{"compound": "ordered Ge0.1Si0.9", "space_group": "Cm", "method": "DFT (PBE)", "lattice constant a [Å]": 6.740, "lattice constant b [Å]": 3.892, "lattice constant c [Å]": 16.03}
{"compound": "zinc-blende GaN", "space_group": "F-43m", "system": "(110) surface, 9.7 Å film", "method": "DFT (PBE)", "surface energy [J/m²]": 1.7}
{"compound": "β-Ag2Te", "system": "point defect V_{Ag}^{0} (10-fold site), in the tellurium-rich limit, using a cell of 24 atoms", "method": "SevenNet-0 (machine-learned potential)", "defect formation energy [eV]": 0.0}
{"compound": "rutile RuO2", "method": "DFT (PBE)", "density of states within about 0.4 eV of the Fermi level [states/eV per atom]": 0.626}
{"compound": "(001) B20 CoGe surface", "space_group": "P213", "system": "film thickness 4.6 Å", "method": "PET-OMat-S (machine-learned potential)", "surface energy [J/m²]": 1.2}
{"compound": "(11-20) BiSb surface", "space_group": "R3m", "system": "film thickness 6.6 Å", "method": "DFT (LDA)", "ionization potential [eV]": 4.7}
{"compound": "ordered Ta0.5Nb0.5As0.5P0.5", "space_group": "Pc", "method": "DFT (PBE)", "lattice constant a [Å]": 4.826, "lattice constant b [Å]": 4.817, "lattice constant c [Å]": 6.261, "density [g/cm³]": 9.386, "mean distance to the nearest neighbour [Å]": 2.564, "β of the conventional cell [°]": 112.6}
{"compound": "KLuF4", "space_group": "R-3m", "system": "(11-20) surface, 7.7 Å film", "method": "HSE06@PBE", "calculated smallest direct gap [eV]": 8.844}
{"compound": "(11-20) ordered LiTa0.5Nb0.5O3 surface", "space_group": "R-3", "system": "film thickness 7.8 Å", "method": "DFT (PBE)", "remark": "doubtful: the cell's symmetry or starting geometry may have kept it from a lower structure", "ionization potential [eV]": 6.9}
{"compound": "(11-20) KO3Br surface", "space_group": "R3m", "system": "film thickness 8.9 Å", "method": "PBEsol+D3", "remark": "doubtful: it includes the strain energy of another functional's geometry", "surface energy [J/m²]": 0.4}
{"compound": "IrNiCuAl3", "space_group": "P4mm", "system": "(110) surface, 4.2 Å film", "method": "DFT (r2SCAN)", "work function [eV]": 4.8}
{"compound": "(11-20) R8 Si surface", "system": "11.8 Å thick hydrogen-passivated film", "method": "DFT (LDA)", "ionization potential [eV]": 4.7}
{"compound": "WIrO4", "space_group": "Cmmm", "system": "(100) surface, 13.1 Å film", "method": "DFT (r2SCAN)", "remark": "doubtful: it includes the strain energy of another functional's geometry", "surface energy [J/m²]": 1.9}
{"compound": "PdGe", "system": "(001) film, approximately 10 Å thick, with Si on the outermost Ge sites", "method": "WC", "calculated band gap [eV]": 0.0}
{"compound": "Au2O3", "space_group": "Fdd2", "system": "point defect N_{O} (2-fold site), doped with 8.33% nitrogen", "method": "DFT (PBE)", "lattice constant a [Å]": 10.64, "lattice constant b [Å]": 12.99, "lattice constant c [Å]": 4.052, "mean distance from the doped site to its 2 nearest neighbours [Å]": 1.961, "change in volume per atom [%]": 0.744}
{"compound": "ordered Cd0.25Zn0.75S0.75Te0.25", "space_group": "P3m1", "system": "point defect As_{Te}, 1-in-4 replacement", "method": "DFT (r2SCAN)", "remark": "doubtful: the moment doesn't fit the electron count, so bands are partly filled on this k-mesh", "net spin moment of the cell [μB]": 0.561, "largest spin moment on one atom [μB]": 0.114}
{"compound": "InN", "system": "(110) film, approximately 11 Å thick, with Al on the outermost In sites", "method": "DFT (PBE)", "electron affinity [eV]": 4.9}
{"compound": "(10-10) ordered Cs0.75Rb0.25Br0.5I0.5 surface", "space_group": "R-3m", "system": "film thickness 7.4 Å", "method": "PBEsol0", "calculated smallest direct gap [eV]": 4.431}
{"compound": "Ge7Si3", "space_group": "Imm2", "method": "PET-OMat-S (machine-learned potential)", "shear modulus (Hill average) [GPa]": 48.41, "Young's modulus (Hill average) [GPa]": 116.4, "Poisson's ratio (Hill average)": 0.203, "Vickers hardness (empirical estimate) [GPa]": 7.310, "longitudinal speed of sound in a polycrystal [km/s]": 5.470, "transverse speed of sound in a polycrystal [km/s]": 3.340}
{"compound": "C", "system": "point defect F_{C} in a sheet, 1-in-32 replacement", "method": "DFT (PBE)", "net spin moment of the cell [μB]": 1, "largest spin moment on one atom [μB]": 0.127}
{"compound": "AgCuAl", "space_group": "Imm2", "method": "DFT (LDA)", "density of states within about 0.4 eV of the Fermi level [states/eV per atom]": 0.234}
{"compound": "(100) tetragonal Pt2Si surface", "system": "film thickness 7.9 Å", "method": "DFT (PBE)", "density of states within about 0.2 eV of the Fermi level [states/eV per atom]": 0.556}
{"compound": "low quartz (SiO2)", "system": "(0001) face, film thickness 14.7 Å", "expt.": "SiO2 (amorphous): electron affinity = 0.9 eV (298 K)", "method": "DFT (r2SCAN)", "electron affinity [eV]": 4.6}
{"compound": "β1-NiZn", "space_group": "P4/mmm", "expt.": "volume = 12.19 Å³/atom (diffraction)", "method": "DFT (r2SCAN)", "volume [Å³ per atom]": 12}